{"compound": "ZrTiN2", "space_group": "I41/amd", "method": "r2SCAN meta-GGA", "formation energy per atom [eV/atom]": -1.88}
{"compound": "BeSiB₂S₆", "space_group": "C2, No. 5", "method": "r²SCAN+rVV10", "formation energy per atom [eV/atom]": -0.63}
{"compound": "LiBe₂BO₄", "space_group": "I4̄, No. 82", "method": "r2SCAN meta-GGA", "formation energy per atom [eV/atom]": -2.68}
{"compound": "Na₂BiSbSe₄", "space_group": "Cm, No. 8", "method": "r2SCAN meta-GGA", "formation energy per atom [eV/atom]": -0.79}
{"compound": "Cu3NiSiS5", "space_group": "P1", "method": "r2SCAN meta-GGA", "formation energy per atom [eV/atom]": -0.51}
{"compound": "SrWO₄", "space_group": "I4₁/amd, No. 141", "method": "r2SCAN meta-GGA", "formation energy per atom [eV/atom]": -2.84, "observed": "SrWO4 (I41/a): formation enthalpy -2.832 eV/atom (298 K, Barin's thermochemical tables)"}
{"compound": "MoS₃", "space_group": "Ama2, No. 40", "method": "r²SCAN+rVV10", "formation energy per atom [eV/atom]": -0.25, "observed": "MoS3 (phase not stated): formation enthalpy -61 kcal/mol (298 K)"}
{"compound": "ZnSn₂Br₆", "space_group": "Cm, No. 8", "method": "r2SCAN meta-GGA", "formation energy per atom [eV/atom]": -0.86}
{"compound": "ZrIrBi", "space_group": "F4̄3m, No. 216", "method": "r²SCAN+rVV10", "formation energy per atom [eV/atom]": -0.78}
{"compound": "ZrNF", "space_group": "Pmmn, No. 59", "method": "r2SCAN meta-GGA", "formation energy per atom [eV/atom]": -2.76}
{"compound": "ordered ZnTe₀.₈Se₀.₂", "space_group": "P3m1, No. 156", "method": "HSE06+D3", "formation energy per atom [eV/atom]": -0.57}
{"compound": "Be₂SiO₄", "space_group": "I4̄2m, No. 121", "method": "r2SCAN meta-GGA", "formation energy per atom [eV/atom]": -2.90, "observed": "Be2SiO4 (phenacite, R-3): formation enthalpy -512.5 kcal/mol (298 K)"}
{"compound": "ordered Cd₀.₅Zn₀.₅S", "space_group": "I4̄2d, No. 122", "method": "r²SCAN+rVV10", "formation energy per atom [eV/atom]": -0.88}
{"compound": "phenakite-type Be₂GeO₄", "method": "r2SCAN meta-GGA", "formation energy per atom [eV/atom]": -2.48}
{"compound": "Pb₁₂Bi₂Se₁₅", "space_group": "R3̄m, No. 166", "method": "r²SCAN+rVV10", "formation energy per atom [eV/atom]": -0.63}
{"compound": "VWN₂", "space_group": "Pbcm, No. 57", "method": "r2SCAN meta-GGA", "formation energy per atom [eV/atom]": -0.80}
{"compound": "Ni₂HgIn", "space_group": "Fm3̄m, No. 225", "method": "DFT (PBEsol)", "formation energy per atom [eV/atom]": -0.02}
{"compound": "ZrGe", "space_group": "Cmcm", "method": "r2SCAN meta-GGA", "formation energy per atom [eV/atom]": -0.86}
{"compound": "Nb₂RuS₆", "space_group": "Cm, No. 8", "method": "r2SCAN meta-GGA", "formation energy per atom [eV/atom]": -1.08}
{"compound": "MnP-type NiSi", "space_group": "Pnma, No. 62", "method": "r2SCAN meta-GGA", "formation energy per atom [eV/atom]": -0.47, "observed": "formation enthalpy -20.5 kcal/mol, or -0.444 eV/atom (298 K)"}
{"compound": "titanite-type CaGe₂O₅", "space_group": "C2/c, No. 15", "method": "r²SCAN+rVV10", "formation energy per atom [eV/atom]": -2.35}
{"compound": "CdTiO3", "space_group": "Pnma", "method": "HSE06 hybrid DFT", "formation energy per atom [eV/atom]": -2.35, "observed": "CdTiO3 (α): formation enthalpy -294.42 kcal/mol, or -2.5535 eV/atom (298 K)"}
{"compound": "AgPb2Zn2GaW2O12", "space_group": "Pm", "method": "r²SCAN+U", "formation energy per atom [eV/atom]": -1.71}
{"compound": "ScWB₄", "space_group": "Cmmm, No. 65", "method": "r2SCAN meta-GGA", "formation energy per atom [eV/atom]": -0.61}